Calculated properties

When orthorhombic AgAuCs₂S₂ (No. 51) is calculated with DFT-HSE06, the computed band gap Eg is 2.82 eV.
When Tl2NbOF5 (I4mm) is calculated with HSE06 with spin-orbit coupling, the computed band gap Eg is 4.76 eV.
We ran DFT-r2SCAN on orthorhombic BFe₃Mn (No. 63) and found that its computed band gap Eg is 0.00 eV.
We ran r2SCAN+U on BeCr12GeO21 (R3) and found that its computed band gap Eg is 2.58 eV.
We ran r2SCANh on tetragonal NO₃Sr₂Ta (No. 84) and found that its computed band gap Eg is 2.02 eV.
We ran HSEsol on tetragonal Na₂SiTe₄Zn (No. 125) and found that its computed band gap Eg is 1.13 eV.
When rhombohedral GaS (gallium monosulfide) (No. 166) is calculated with DFT-HSE06, the computed band gap Eg is 2.39 eV. When GaS (3-layer polytype, R-3m) is measured, the band gap is 2.55 eV (film, room-temperature photoluminescence).
We ran DFT-r2SCAN on ThNi2 (P6/mmm) and found that its computed band gap Eg is 0.00 eV.
We ran DFT-r2SCAN on LaYPdTe2S (Cmcm) and found that its computed band gap Eg is 0.43 eV.
We ran DFT-r2SCAN on tetragonal BaH₅RhSr (No. 129) and found that its computed band gap Eg is 0.33 eV.
When orthorhombic Lu₂NiSn₆ (No. 65) is calculated with DFT-r2SCAN, the computed band gap Eg is 0.00 eV.
We ran HSE06+D3 on tetragonal HfO₄Sn (No. 88) and found that its computed band gap Eg is 5.11 eV.
We ran DFT-r2SCAN on CoRh (P-6m2) and found that its computed band gap Eg is 0.00 eV.
We ran DFT-PBE on Ca3SbN (Pm-3m) and found that its computed band gap Eg is 0.42 eV.
We ran DFT-HSE06 on trigonal K₂PdF₆ (potassium hexafluoropalladate(IV)) (No. 164) and found that its computed band gap Eg is 4.39 eV.
When Cs2PuO4 (I4/mmm) is calculated with DFT-r2SCAN, the computed band gap Eg is 0.60 eV.